Calculated properties

Q: What does PET-MAD-S 1.6+D3(BJ) (machine-learned potential) give for ordered InSe0.5S0.5 (P-3m1)?
A: The K_0 is 32 GPa.

Task: estimate the PBE+D3(BJ) result for SrBiCuS3 (Cmcm) (remark: doubtful).
Answer: effective mass of electrons 0.33 m_0

Q: What does PBE+D3(BJ) give for GaAl2N3 (Immm) ((001)-plane biaxial strain: -2%)?
A: The calculated direct band gap is 2.616 eV.
Measurements on GaAl2N3 (alloy, P63mc) find a band gap of 4.87 eV (film, optical transmittance and reflectance).

Task: estimate the GGA-PBEsol result for K2GaBO4 (F-43m) (under 7.5 GPa pressure).
Answer: lowest optical phonon frequency at Γ (imaginary shown as negative) -251.6 cm^-1

Task: estimate the GGA-PBE result for Ba3HfZr2O9 (Cmmm).
Answer: calculated direct band gap 3.476 eV

Q: What does DFT-LDA give for GeS (germanium monosulfide) (R3m)?
A: The VRH shear modulus G is 43.50 GPa, the Hill-averaged Young's modulus is 105.4 GPa, the elastic stiffness c11 is 138.8 GPa, the elastic stiffness c12 is 28.11 GPa and the elastic stiffness c13 is 40.28 GPa.

Task: estimate the SevenNet-0 (machine-learned potential) result for ordered InGa0.5Al0.5O3 (R3).
Answer: enthalpy of formation -1.97 eV atom⁻¹

Q: What does LAK give for Cu2TlTe2 (I4/mmm)?
A: The near-Fermi-level density of states (DOS, window half-width ≈ 0.2 eV) is 0.355 states/eV per atom.

Q: What does GGA-PBE give for ScGe2TaO6 (Fm-3m)?
A: The enthalpy of formation is -1.98 eV atom⁻¹.

Q: What does GGA-PBE give for ZrTiN2O (Cm) (-1.6% [100] uniaxial strain)?
A: The calculated direct band gap is 1.486 eV.

Task: estimate the GGA-PBEsol result for CrSO6 (I4/mmm) (under 7.5 GPa pressure).
Answer: near-Fermi-level density of states (DOS, window half-width ≈ 0.4 eV) 0.490 states/eV per atom

Q: What does r2SCAN+rVV10 give for Sr2SiN2Cl2 (C2/m) (remark: without LO-TO splitting)?
A: The highest-frequency Γ mode without LO–TO splitting is 1286 cm^-1.